crystal  symmetry  system  measured  theory  mean atomic volume [Å^3/atom]
triclinic Nb₃VO₁₀  P1, triclinic  -  -  HSE03  21.2
ZrNbTa2Ge2  P4mm  -  -  r²SCAN+SOC  17.9
tetragonal BaCaMg  I4mm, tetragonal  +1% biaxial strain in the (110) plane  -  LDA  38.1
tetragonal Pt₅Au  P4/mmm, tetragonal  at 5 GPa  -  PET-OMAD-S (machine-learned potential)  15.0
tetragonal SrRuCuSi₂  I4̄m2, tetragonal  -  -  r2SCAN  17.7
rhombohedral NaIrSe₂  R3̄m, rhombohedral  -  -  PBEsol  20.3
orthorhombic CdMg₃Se₄  Pmm2, orthorhombic  -  -  HSE12  26.8
rhombohedral CaZrN₂  R3̄m, rhombohedral  at 3 GPa  -  r²SCAN+rVV10  13.0
monoclinic Bi₂Te₂Se  Cm, monoclinic  -  -  r²SCAN+D3(BJ)  33.2
Pd3NiZn2  P4/mmm  -  -  r2SCAN  13.6
alpha-nitrogen  Pa3̄, cubic  at 3 GPa  -  rev-vdW-DF2  15.5
Mg4YSc3Ir2  Amm2  -  -  PBEsol  21.1
tetragonal Mg₂CdZnTe₄  P4̄m2, tetragonal  at 1.5 GPa  -  r2SCAN  31.7
tetragonal ZrTaNb₂Ge₂  P4mm, tetragonal  -  -  PBEsol  17.4
Mo3Ir  Pm-3n  at 2.5 GPa  -  AM05  14.9
Sr4O3  P-43m  -  -  r2SCAN  26.4
trigonal In₂Ga₂As₃Sb  P3m1, trigonal  -  -  PET-OMat-S (machine-learned potential)  28.4
trigonal Cu₃PtNi₂  P3m1, trigonal  -  -  HSE06  12.6
tetragonal MgAl₂GeN₄  I4̄2m, tetragonal  +1.5% biaxial strain in the (100) plane  -  PBEsol  11.3
L12 Fe₃Pt  -  +2.4% biaxial strain in the (110) plane  unstrained Fe3Pt (Pm-3m): volume 14.49 Å³/atom (diffraction)  MACE-MPA-0 (machine-learned potential)  13.4
cubic Ta₂CrFe  Fm3̄m, cubic  +2% biaxial strain in the (001) plane  -  LDA  14.1
trigonal GeSi₂  P3m1, trigonal  -  -  MS1  20.9
orthorhombic LaAgPt₂Al₂  Cccm, orthorhombic  -  -  mBEEF  18.4
tetragonal AlB₂N₂P  I4̄m2, tetragonal  -  -  LDA  9.1
cubic sodium auride  Fm3̄m, cubic  -  -  r2SCAN  25.7
Ag5In  P-62m  -  -  PBEsol  17.3
tetragonal Co₂HfSi₂  I4/mmm, tetragonal  -  -  MACE-MPA-0 (machine-learned potential)  13.5
hexagonal NaBC  P6₃/mmc, hexagonal  +3% biaxial strain in the (0001) plane  -  r²SCAN+D3(BJ)-ATM  9.9
Rb4AuICl2  P2/m  -  -  r²SCAN+SOC  41.1
monoclinic MgCu₂SnSeTe₃  Cm, monoclinic  -  -  HSE06  28.6
rhombohedral Sc₂Zr₃Zn₂  R3m, rhombohedral  -  -  HSE06  20.9
trigonal Na₂SrO₂  P3̄m1, trigonal  -  -  SevenNet-0 (machine-learned potential)  15.7